We ran r2SCAN meta-GGA on PdPb2 (I4/mcm) (-3% uniaxial strain along [001]) and found that its average volume per atom is 23.4 Å³ per atom. In the lab, unstrained PdPb2 (I4/mcm) shows a volume of 22.95 Å³/atom (diffraction). When 4H-silicon carbide (P63mc) (at 5 GPa) is calculated with Tersoff (force field), the average volume per atom is 10.1 Å³ per atom. Experiment gives SiC (R3m) at ambient pressure a volume of 10.33 Å³/atom (diffraction). When Eu2Co2In (P4/mbm) is calculated with PBE+U, the average volume per atom is 23.2 Å³ per atom. When Na3As (Fm-3m) is calculated with SevenNet-0+D3(BJ) (machine-learned potential), the average volume per atom is 21.5 Å³ per atom. Experimentally, Na3As (P63/mmc) has a volume of 25.17 Å³/atom (diffraction). When Sc2Nb2AuAg (P-1) (C2/m order) is calculated with PET-OMat-S (machine-learned potential), the average volume per atom is 19.5 Å³ per atom. When YNbO4 (Cmmm) is calculated with DFT-LDA, the average volume per atom is 12.8 Å³ per atom. In experiments on YNbO4 (C2/c), the volume is 12.36 Å³/atom (diffraction). We ran PET-OMAD-S (machine-learned potential) on ScInAl2N4 (I-4) (-2.4% uniaxial strain along [001]) and found that its average volume per atom is 12.4 Å³ per atom. We ran DFT (PBE) on CdO (F-43m) and found that its average volume per atom is 17.1 Å³ per atom. Experimentally, CdO (Fm-3m) has a volume of 12.94 Å³/atom (diffraction).